Task: estimate the r²SCAN result for a neutral Sn-on-Pb antisite in Pb2SnTiO6 [Pm] (30-atom cell).
Answer: calculated widest gap in the density of states around E_F 2.096 eV and calculated occupied-unoccupied gap 2.096 eV

Q: What does PBE0@PBE give for C_N in tetragonal InYAl2N4 [P-42m] (C doping level: 6.25%)?
A: The calculated widest gap in the density of states around E_F is 2.902 eV, the calculated occupied-unoccupied gap is 2.902 eV, the total spin magnetic moment of the cell is 1 μ_B and the largest single-site spin moment (m_max) is 0.231 μ_B.

Q: What does PBEsol give for As_Te (next to 1 Cd and 3 Zn) in trigonal CdZnTe2 [P3m1] (As doping level: 12.5%)?
A: The calculated widest gap in the density of states around E_F is 0.726 eV and the calculated occupied-unoccupied gap is 0.000 eV.

Q: What does r²SCAN give for SC16 AlAs?
A: The calculated widest gap in the density of states around E_F is 0.773 eV and the calculated occupied-unoccupied gap is 0.773 eV.
Experimentally, AlAs (phase not stated) has a band gap of 2.24 eV (4 K).

Task: estimate the HSE06@PBE result for Br_Cl in β-ZrNCl (sublattice concentration 1/8).
Answer: calculated widest gap in the density of states around E_F 2.944 eV and calculated occupied-unoccupied gap 2.944 eV
In experiments on undoped ZrNCl (R-3m), the band gap is 2.5 eV.

Q: What does PBEsol give for Cd_Ga (site 2 of 2) in rhombohedral Sc2InGa2N5 [R3m] (sublattice concentration 1/8)?
A: The calculated widest gap in the density of states around E_F is 1.517 eV and the calculated occupied-unoccupied gap is 0.000 eV.

Task: estimate the HSE06 result for a neutral Ge-on-P antisite in a sheet of MnP2GeSe6 (30-atom cell).
Answer: calculated widest gap in the density of states around E_F 1.380 eV, calculated occupied-unoccupied gap 0.404 eV, total spin magnetic moment of the cell 14 μ_B and largest single-site spin moment (m_max) 4.306 μ_B

Q: What does LDA give for V_C[0] in cubic Sn3SiC4 [P-43m] (calculated in a cell of 32 atoms) (remark: doubtful: the moment doesn't fit the electron count, so bands are partly filled on this k-mesh)?
A: The calculated widest gap in the density of states around E_F is 0.991 eV and the calculated occupied-unoccupied gap is 0.000 eV.

Q: What does PBE give for Ge substituting for Al (site 2 of 3) in Be2Al3GaO8 [Pm] (1 in 9)?
A: The calculated widest gap in the density of states around E_F is 2.896 eV and the calculated occupied-unoccupied gap is 0.000 eV.

Task: estimate the LAK result for P_O (next to 2 Si and 1 Ti) in orthorhombic TiGeSi2O8 [Immm] (sublattice concentration 1/24).
Answer: calculated widest gap in the density of states around E_F 0.435 eV and calculated occupied-unoccupied gap 0.435 eV

Task: estimate the HSE06 result for S_Te (4-fold site) in orthorhombic CsCaYTe3 [Cmcm] (sublattice concentration 1/18).
Answer: calculated widest gap in the density of states around E_F 2.324 eV and calculated occupied-unoccupied gap 2.324 eV

Q: What does r²SCAN give for Ga_Zn in orthorhombic Cd3ZnS2Te2 [Cmm2] (sublattice concentration 1/4)?
A: The calculated widest gap in the density of states around E_F is 0.822 eV and the calculated occupied-unoccupied gap is 0.000 eV.

Q: What does HSEsol give for orthorhombic Na2SeO4 [Fddd]?
A: The calculated widest gap in the density of states around E_F is 5.203 eV and the calculated occupied-unoccupied gap is 5.203 eV.

Q: What does PBE give for In_Sc[0] (site 1 of 2) in monoclinic Y2Sc2InN5 [Cm] (calculated in a cell of 30 atoms)?
A: The calculated widest gap in the density of states around E_F is 1.219 eV and the calculated occupied-unoccupied gap is 1.219 eV.

Task: estimate the mBJ result for cubic MgTlH3 [Pm-3m].
Answer: calculated widest gap in the density of states around E_F 2.002 eV and calculated occupied-unoccupied gap 2.002 eV

Q: What does HSE06 give for tetragonal FeGa3 [P42/mnm]?
A: The calculated widest gap in the density of states around E_F is 0.941 eV and the calculated occupied-unoccupied gap is 0.941 eV.

Task: estimate the PBE0 result for BePdF6 [R-3].
Answer: calculated widest gap in the density of states around E_F 4.293 eV and calculated occupied-unoccupied gap 4.293 eV

Task: estimate the r²SCAN result for Zn at the B position in Mg$_{3}$BN$_{3}$ [P6$_{3}$/mmc] (1 in 8).
Answer: calculated widest gap in the density of states around E_F 1.830 eV and calculated occupied-unoccupied gap 0.000 eV

Q: What does r²SCAN give for Cd_Cr in tetragonal CuAlCr4S8 [I-4m2] (sublattice concentration 1/8)?
A: The calculated widest gap in the density of states around E_F is 0.411 eV and the calculated occupied-unoccupied gap is 0.000 eV.

Q: What does LDA give for Pb_Bi in rhombohedral Li3BiS3 [R3c] (Pb doping level: 25%)?
A: The calculated widest gap in the density of states around E_F is 2.089 eV and the calculated occupied-unoccupied gap is 0.000 eV.

Task: estimate the HSE06@PBE result for Cd_i[0] in cubic Cd3ZnS4 [P-43m] (calculated in a cell of 32 atoms).
Answer: calculated widest gap in the density of states around E_F 1.377 eV and calculated occupied-unoccupied gap 1.377 eV

Q: What does AM05 give for Ga_Sn in monoclinic Pb2SnSe2Te [C2/m] (sublattice concentration 1/5)?
A: The calculated widest gap in the density of states around E_F is 0.201 eV and the calculated occupied-unoccupied gap is 0.000 eV.

Q: What does PBE0 give for β-AgI?
A: The calculated widest gap in the density of states around E_F is 3.207 eV and the calculated occupied-unoccupied gap is 3.207 eV.
When AgI (P63mc) is measured, the band gap is 2.8 eV (wurtzite, 300 K).

Q: What does r²SCAN give for Ge_P in hexagonal Na3P [P63/mmc] (sublattice concentration 1/6)?
A: The calculated widest gap in the density of states around E_F is 0.430 eV and the calculated occupied-unoccupied gap is 0.000 eV.